| formula | symmetry | case | theory | remark | result | observed |
|---|---|---|---|---|---|---|
| orthorhombic TaRu5 | Amm2 | - | r2SCAN | - | lattice constant a 4.346 Å; lattice constant b 8.241 Å; lattice constant c 4.755 Å; density 13.38 g/cm³; mean distance to the nearest neighbour 2.681 Å; mean distance from Ta to its 12 nearest neighbours 2.738 Å | - |
| tetragonal BeZnS2 | P-4m2 | - | r2SCAN | - | lattice constant a 3.610 Å; lattice constant c 5.185 Å; density 3.404 g/cm³; mean distance to the nearest neighbour 2.184 Å; shortest distance from Be to its first shell of neighbours 2.143 Å; longest distance from Be to its first shell of neighbours 2.143 Å | - |
| Cu2ZnSiS2Te2 | C2 | - | HSE06 | - | lattice constant a 12.48 Å; lattice constant b 5.627 Å; lattice constant c 5.600 Å; density 5.037 g/cm³; mean distance to the nearest neighbour 2.325 Å; β of the conventional cell 115.2 ° | - |
| orthorhombic YSF | Pnma | -3% equibiaxial strain in (001) | r2SCAN | - | lattice constant a 11.10 Å; lattice constant b 3.901 Å; lattice constant c 5.415 Å; density 3.963 g/cm³; mean distance to the nearest neighbour 2.403 Å; shortest distance from S to its first shell of neighbours 2.717 Å | unstrained YSF (hexagonal β, P63/mmc): density 3.97 g/cm³ (X-ray density) |
| post-perovskite MgGeO3 | Cmcm | - | r2SCAN | - | lattice constant a 2.809 Å; lattice constant b 9.342 Å; lattice constant c 6.931 Å; density 5.292 g/cm³; mean distance to the nearest neighbour 1.929 Å; shortest distance from O to its first shell of neighbours 1.899 Å | MgGeO3 (ilmenite, R-3): density 4.97 g/cm³ |
| OsSi4P4 | P1 | +3% uniaxial strain along [010] | r2SCAN | - | lattice constant a 4.946 Å; lattice constant b 5.806 Å; lattice constant c 6.171 Å; density 4.584 g/cm³; mean distance to the nearest neighbour 2.283 Å; shortest distance from P to its first shell of neighbours 2.243 Å | - |
| LaSe2 | Immm | - | r2SCAN | - | lattice constant a 4.359 Å; lattice constant b 5.879 Å; lattice constant c 13.96 Å; density 5.510 g/cm³; mean distance to the nearest neighbour 2.758 Å; mean distance from Se to its nearest neighbour 2.664 Å | - |
| monoclinic ordered Cs0.2K0.8H | C2/m | -1% equibiaxial strain in (001) | r2SCAN | - | lattice constant a 13.49 Å; lattice constant b 4.050 Å; lattice constant c 10.16 Å; density 2.017 g/cm³; mean distance to the nearest neighbour 2.789 Å; shortest distance from Cs to its first shell of neighbours 3.049 Å | - |
| rhombohedral NiCN2 | R-3m | - | HSE06 | - | lattice constant a 3.172 Å; lattice constant c 13.84 Å; density 4.076 g/cm³; mean distance to the nearest neighbour 1.448 Å; shortest distance from Ni to its first shell of neighbours 2.130 Å; longest distance from Ni to its first shell of neighbours 2.130 Å | - |
| cubic ZrRh3B | Pm-3m | - | r2SCAN | - | lattice constant a 4.110 Å; density 9.824 g/cm³; mean distance to the nearest neighbour 2.225 Å | a = 4.094 Å (polycrystal) |
| cinnabar-type HgO | - | uniaxial strain ε = +1.6% along [0001] | HSE06+D3 | - | lattice constant a 3.660 Å; lattice constant c 8.994 Å; density 10.34 g/cm³; mean transverse strain -0.344 % | unstrained HgO (P3121): a = 3.577, c = 8.681 Å (diffraction); unstrained HgO (trigonal, P3121): density 11.14 g/cm³ |
| tetragonal Ag4Sn | I4/m | - | r2SCAN | - | lattice constant a 6.575 Å; lattice constant c 4.274 Å; density 9.888 g/cm³; mean distance to the nearest neighbour 2.905 Å; mean distance from Ag to its 12 nearest neighbours 2.967 Å | Ag4Sn (Mg type (hP2), P63/mmc): density 10 g/cm³ |
| BaMgAg2V2O8 | P-3 | +0.75% uniaxial strain along [1-100] | HSE06 | - | lattice constant a 5.546 Å; lattice constant c 7.247 Å; density 5.250 g/cm³; mean distance to the nearest neighbour 1.902 Å; shortest distance from V to its first shell of neighbours 1.661 Å; longest distance from V to its first shell of neighbours 1.719 Å | - |
| hexagonal Ag5Sn | P-62m | -1% equibiaxial strain in (0001) | r2SCAN | - | lattice constant a 5.056 Å; lattice constant c 4.883 Å; density 10.11 g/cm³; mean distance to the nearest neighbour 2.913 Å; shortest distance from Ag to its first shell of neighbours 2.907 Å; longest distance from Ag to its first shell of neighbours 2.975 Å | - |
| Ti2CuAg3 | P-6m2 | - | r2SCAN | - | lattice constant a 4.557 Å; lattice constant c 5.327 Å; density 8.368 g/cm³; mean distance to the nearest neighbour 2.602 Å; shortest distance from Cu to its first shell of neighbours 2.631 Å; longest distance from Cu to its first shell of neighbours 2.922 Å | - |
| monoclinic HfSnS2Se2 | Cm | - | r2SCAN+D3(BJ) | - | lattice constant a 13.73 Å; lattice constant b 3.707 Å; lattice constant c 6.517 Å; density 5.851 g/cm³; mean distance to the nearest neighbour 2.578 Å; β of the conventional cell 117.3 ° | - |
| La3GeSe2 | C2/m | - | r2SCAN | - | lattice constant a 7.558 Å; lattice constant b 13.12 Å; lattice constant c 4.383 Å; density 6.072 g/cm³; mean distance to the nearest neighbour 3.062 Å; mean distance from Se to its 6 nearest neighbours 3.108 Å | - |
| In3Ga3P5As | P3m1 | - | r2SCAN | - | lattice constant a 4.035 Å; lattice constant c 19.90 Å; density 4.636 g/cm³; mean distance to the nearest neighbour 2.437 Å | - |
| Be4Se3O | P-43m | - | r2SCAN | - | lattice constant a 4.834 Å; density 4.248 g/cm³; mean distance to the nearest neighbour 1.946 Å; shortest distance from Se to its first shell of neighbours 2.215 Å; longest distance from Se to its first shell of neighbours 2.215 Å | - |
| tetragonal PtNi4 | I4/m | - | r2SCAN | - | lattice constant a 5.678 Å; lattice constant c 3.598 Å; density 12.31 g/cm³; mean distance to the nearest neighbour 2.483 Å; mean distance from Pt to its 12 nearest neighbours 2.553 Å | - |
| trigonal LiTl2GaF6 | P-3m1 | - | r2SCAN | - | lattice constant a 5.894 Å; lattice constant c 5.018 Å; density 6.594 g/cm³; mean distance to the nearest neighbour 2.120 Å | - |
| orthorhombic Ga2AlP2As | Imm2 | - | PBEsol | - | lattice constant a 3.901 Å; lattice constant b 11.71 Å; lattice constant c 5.519 Å; density 3.995 g/cm³; mean distance to the nearest neighbour 2.371 Å | - |
| Zn3PCl2I | Pm | - | r2SCAN | - | lattice constant a 6.718 Å; lattice constant b 4.031 Å; lattice constant c 6.751 Å; density 3.871 g/cm³; mean distance to the nearest neighbour 2.371 Å; β of the conventional cell 94.53 ° | - |
| tetragonal Hg2SnSiBi4 | I-4 | - | r2SCAN | - | lattice constant a 6.690 Å; lattice constant c 12.95 Å; density 7.931 g/cm³; mean distance to the nearest neighbour 2.789 Å; mean distance from Hg to its 4 nearest neighbours 2.913 Å | - |
| GeSb2Se4 | R-3m | -1.5% uniaxial strain along [0001] | r2SCAN+rVV10 | - | lattice constant a 4.019 Å; lattice constant c 38.19 Å; density 5.893 g/cm³; mean distance to the nearest neighbour 2.793 Å; shortest distance from Se to its first shell of neighbours 2.784 Å; longest distance from Se to its first shell of neighbours 2.992 Å | - |
| hexagonal NbRuIr | P6_3/mmc | - | PBEsol | - | lattice constant a 4.391 Å; lattice constant c 5.421 Å; density 14.17 g/cm³; mean distance to the nearest neighbour 2.594 Å | - |
| hexagonal Mg3BN3 | P6_3/m | - | r2SCAN | - | lattice constant a 6.028 Å; lattice constant c 4.465 Å; density 2.972 g/cm³; mean distance to the nearest neighbour 1.737 Å; shortest distance from N to its first shell of neighbours 1.501 Å; longest distance from N to its first shell of neighbours 1.501 Å | Mg3BN3 (tetragonal, high-pressure phase): density 2.75 g/cm³ |
| monoclinic SiC | C2/m | uniaxial strain ε = -2.4% along [100] | HSE06 | - | lattice constant a 9.862 Å; lattice constant b 3.089 Å; lattice constant c 5.596 Å; density 3.161 g/cm³; mean distance to the nearest neighbour 1.735 Å; shortest distance from Si to its first shell of neighbours 1.889 Å | unstrained SiC (hexagonal, P63mc): density 3.21 g/cm³ (293 K) |
| WC-type NbN | - | P = 5 GPa | r2SCAN | - | lattice constant a 2.937 Å; lattice constant c 2.864 Å; density 8.295 g/cm³; mean distance to the nearest neighbour 2.220 Å; shortest distance from N to its first shell of neighbours 2.220 Å; longest distance from N to its first shell of neighbours 2.220 Å | NbN (WC type, P-6m2) at ambient pressure: a = 2.95, c = 2.772 Å (N-deficient, NbN0.80-NbN0.90); NbN (cubic, Fm-3m) at ambient pressure: density 8.36 g/cm³ (theoretical density) |
| orthorhombic LaCN2F | Cmcm | - | r2SCAN | - | lattice constant a 3.869 Å; lattice constant b 8.732 Å; lattice constant c 7.831 Å; density 4.968 g/cm³; mean distance to the nearest neighbour 1.766 Å | - |
| orthorhombic PbSi4C | Imm2 | uniaxial strain ε = -3.6% along [010] | r2SCAN | doubtful: the k-mesh, or the interpolation on it, may be too coarse | lattice constant a 3.475 Å; lattice constant c 17.40 Å; shortest distance from C to its first shell of neighbours 1.966 Å; longest distance from C to its first shell of neighbours 1.966 Å | - |
| monoclinic CaV2O6 | C2/m | - | r2SCAN | doubtful: two programs disagree under PBEsol | lattice constant a 10.12 Å | a = 10.049, b = 3.671, c = 7.033 Å (powder XRD, on the paper's own axes) |